formula, symmetry, system, experimental value, theory, result
Cd2SnS2Te, P-3m1, -, -, TASK, theoretical smallest direct gap 1.099 eV
ScAg3As2O8, C2/m, "(100)-plane biaxial strain: +2.4%, cell clamped out of plane", -, v2-sregTM, theoretical smallest direct gap 1.368 eV
C8H10N2, P21/c, under 4 GPa pressure, -, evGW@r2SCAN, theoretical smallest direct gap 9.644 eV
MgHg2ZnTe4, P3m1, -, -, HSE06, theoretical smallest direct gap 0.923 eV
Sr2BiSbO2Te3, Cm, -, -, PBEsol+D3, theoretical smallest direct gap 0.888 eV
Ca2GeO4, Ama2, -, -, HLE16, theoretical smallest direct gap 5.146 eV
AlOBr, Pmmn, -, -, r2SCAN+rVV10+SOC, theoretical smallest direct gap 5.165 eV
BaIn2O4, R-3m, -, "BaIn2O4 (monoclinic, P21/c): band gap 2.8 eV (powder, diffuse reflectance)", rev-vdW-DF2, theoretical smallest direct gap 1.212 eV
Al6Se5S, P3m1, ε_biax = -3% in the (0001) plane, -, DD-PBE0, theoretical smallest direct gap 3.347 eV
PbGe3Si14C2, Pm, -, -, HSE12s, theoretical smallest direct gap 0.253 eV
Zr2PdS6, P-1, in the Ti2PdS6 lattice, -, HSE06+D3, theoretical smallest direct gap 0.862 eV
pavonite (AgBi3S5), -, -, "band gap 0.6 eV (polycrystal, 295 K, diffuse reflectance absorption edge)", r2SCANh, theoretical smallest direct gap 1.215 eV
wolframite-type MgWO4, P2/c, "(001)-plane biaxial strain: +1%, cell clamped out of plane", "unstrained MgWO4 (P2/c): band gap 4.95 eV (77 K, excitation threshold of thermally stimulated luminescence)", WC, theoretical smallest direct gap 3.499 eV
RaPtCl6, R-3m, ε_biax = +0.75% in the (0001) plane, -, HSE06, theoretical smallest direct gap 3.059 eV; median energy of optical excitations 8.916 eV; elastic strain energy -0.031 meV per atom; average of the two in-plane principal stresses (tension taken as positive) 0.118 GPa
hexagonal perovskite BaNiO3, -, ε_biax = +2% in the (0001) plane, -, LDA, theoretical smallest direct gap 1.269 eV
LaTaO4, Pbca, -, -, HSE06, theoretical smallest direct gap 3.979 eV